DFT results

NiSi (nickel monosilicide) (Pmmn), (010) slab, 4.9 Å film / LDA / workfunction: 4.87 eV; vs lab value: NiSi (Pnma): work function = 4.82 eV
Na3As-type sodium antimonide / r2SCAN / calculated direct band gap: 1.021 eV; vs lab value: band gap = 1.1 eV (hexagonal, n-type photocathode)
theta-tantalum nitride(11-20) (P-6m2), 8.9 Å film / PBE / surface energy γ: 3.10 J/m2
MgZnO2(11-20) (P-6m2), 3.5 Å film / GLLB-SC / calculated direct band gap: 5.037 eV; vs lab value: MgZnO2 (alloy, P63mc): band gap = 4.5 eV (film)
InAl3Ga2As6 (P3m1) / HSE06 (remark: doubtful: it includes the strain energy of another functional's geometry) / InGa5As6–InAl5As6 mixing energy (P3m1 endmembers as reference): 0.399 meV per atom
GeSiO4 (Cmmm), Cl_O defect (next to 2 Ge and 1 Si), 1 in 16 / r2SCAN / substitutional energy: 8.11 eV
V2TaMoC4(010) (C2/m), 6.0 Å film / r2SCAN / density of electronic states g(E) within roughly 0.2 eV on either side of the Fermi level: 0.608 states/eV per atom
Ag2CuSn(100) (Pmn21), 4.6 Å film / r2SCAN / surface energy γ: 0.75 J/m2
γ-HMnO2 (P21/c) / r2SCAN / largest on-site spin moment: 3.207 μ_B
ZnCdC2O6 (R-3), Ga_C defect, 25% Ga / PBEsol / calculated max. energy gap near E_F: 2.326 eV / calculated HOMO-LUMO energy gap ΔE_HL: 0.000 eV
Cu2HfP2 (P-3m1), neutral V_Hf defect, 30-atom cell, from the pure elements / PET-MAD-S 1.6 (machine-learned potential) / formation enthalpy: 3.61 eV
Bi2Te2S (R-3m), sheet, 2 layers / PBEsol+D3(BJ) / VBM depth below vacuum: 5.18 eV
orthorhombic SrCuO2(001), 4.0 Å film / WC (remark: doubtful: it includes the strain energy of another functional's geometry) / surface energy γ: 1.05 J/m2
zinc aluminate spinel / PBE / a-axis lattice constant: 8.177 Å / mass density: 4.454 g/cc / mean nearest-neighbor separation: 1.939 Å / mean bond length at the Zn site for 4-fold coordination: 1.975 Å; vs lab value: a = 8.086 Å (spinel, X-ray diffraction), density = 4.55 g/cm³ (gahnite, given as specific gravity)
Na2S (Pnma), (001) surface, 8.3 Å film / PBE+D4 (remark: doubtful: it includes the strain energy of another functional's geometry) / surface energy γ: 0.44 J/m2
CuNi (P4/mmm), (110) surface, 7.0 Å film / PBEsol / surface energy γ: 2.27 J/m2